compound, space group, case, theory, remark, atomic volume [A^3/atom], observed
MnAl, "Pm-3m, No. 221", biaxially strained by +2% in the (111) plane, SCAN+rVV10, -, 14.2, -
Al2NP, R3m, -1.2% biaxial strain in the (0001) plane, r2SCAN+D3(BJ), -, 14.5, -
MnZnGe, "P4/nmm, No. 129", -, HSE06, not the ground state, 17.1, -
HfOTe, "P4/nmm, No. 129", -, HSE06, -, 20.4, -
Pd4AuIn, "C2/m, No. 12", at p = 12 GPa, PBEsol, -, 14.8, -
Ti2Au2Cu2InAl, "P-4m2, No. 115", -, r2SCAN, -, 15.8, -
GeSi3, Pmmn, +3% biaxial strain in the (001) plane, GFN1-xTB (tight binding), -, 23.3, -
RhCu4Al5, "P4/m, No. 83", -, LDA, -, 12.6, -
AgSn2, "Fm-3m, No. 225", biaxially strained by -0.8% in the (111) plane, r2SCAN+SOC, -, 25.6, -
V4NiPd, "Cmmm, No. 65", biaxially strained by -3% in the (001) plane, PBEsol, -, 12.6, -
K3Sc3Se2STe3, "Cm, No. 8", -, PET-MAD-S 1.6 (machine-learned potential), -, 28.6, -
ordered MgTe0.5S0.5, "P-4m2, No. 115", -, r2SCAN, -, 27.7, -
InGaSe3, "Cmc2_1, No. 36", -, HSE06+D3(BJ), -, 24.5, -
Ba2SeH2, "P-3m1, No. 164", -, HSE06, -, 27.3, -
MgCdHg2S4, "Cm, No. 8", -, HISS, -, 24.6, -
ScAgZnAl, "F-43m, No. 216", -, MACE-MPA-0 (machine-learned potential), -, 17.2, -
15R-ZnS, -, -, PBEsol, -, 19.2, "volume = 19.85 Å³/atom (15-layer polytype, diffraction)"
omega-phase Ti, -, "ε_[0001] = -0.75%, uniaxial", SCAN, -, 16.8, unstrained Ti (P63/mmc): volume = 17.64 Å³/atom (diffraction)
NiAs-type TiSe, P63/mmc, -1% biaxial strain in the (11-20) plane, LDA, -, 16.0, unstrained TiSe (P63/mmc): volume = 17.06 Å³/atom (diffraction)
PtPbBiO6, "P312, No. 149", biaxially strained by +1.2% in the (0001) plane, vdW-DF3-opt2, -, 14.2, -
ScRhIr2, "P4/mmm, No. 123", -, LDA, -, 14.5, -
CdGaAlSeS2Te, "P1, No. 1", -, r2SCAN, -, 26.1, -
Mg5ZnS2Te4, "P3m1, No. 156", -, PET-MAD-S 1.6 (machine-learned potential), -, 28.9, -
GaAl2BN4, "I-4, No. 82", -, PBEsol, -, 9.4, -